First-principles data

According to r2SCAN, NbTi3Hf2N6 (C2/m) (+2% biaxial strain in the (001) plane) has an atomic volume of 11 Å^3/atom. According to PET-OMat-S (machine-learned potential), TiAl3 (P4/mmm) has an atomic volume of 16 Å^3/atom. According to PBE, Ir7V4Si6 (Im-3m) has an atomic volume of 14 Å^3/atom. According to PBE, YScN2 (Cm) has an atomic volume of 13 Å^3/atom. At the r2SCAN level, InHg (R-3m) (+1.2% biaxial strain in the (0001) plane) (remark: doubtful: the k-mesh, or the interpolation on it, may be too coarse) shows an atomic volume of 26 Å^3/atom. Experiment gives unstrained InHg (R-3m) a volume of 24.34 Å³/atom (diffraction). At the LDA level, CsRb3Cl2Br2 (I4/mmm) shows an atomic volume of 37 Å^3/atom. According to GFN1-xTB (tight binding), AlGa3P2As2 (Pm) (+1.6% biaxial strain in the (001) plane) has an atomic volume of 23 Å^3/atom. At the r2SCAN level, Zr3HfN4 (C2/m) shows an atomic volume of 12 Å^3/atom. At the PET-OMat-S (machine-learned potential) level, SnZrS4 (P-4m2) shows an atomic volume of 22 Å^3/atom. At the PBE level, TiHf3O8 (C222) (-1% biaxial strain in the (001) plane) shows an atomic volume of 13 Å^3/atom. According to PBEsol, cubic perovskite TiSrO3 has an atomic volume of 12 Å^3/atom. In the lab, TiSrO3 (Pm-3m) shows a volume of 11.91 Å³/atom (diffraction). According to PET-OMat-S (machine-learned potential), CaO2 (I4/mmm) has an atomic volume of 13 Å^3/atom. According to PET-OMat-S (machine-learned potential), MoHf2N3 (Immm) has an atomic volume of 11 Å^3/atom. According to r2SCAN, HfTaN2 (Amm2) has an atomic volume of 11 Å^3/atom. At the PET-OMAD-S (machine-learned potential) level, Ti4Al2CN (P-3m1) (-0.5% uniaxial strain along [1-100]) shows an atomic volume of 13 Å^3/atom. At the r2SCAN level, SrPd2As2 (I4/mmm) (at 2 GPa) shows an atomic volume of 20 Å^3/atom.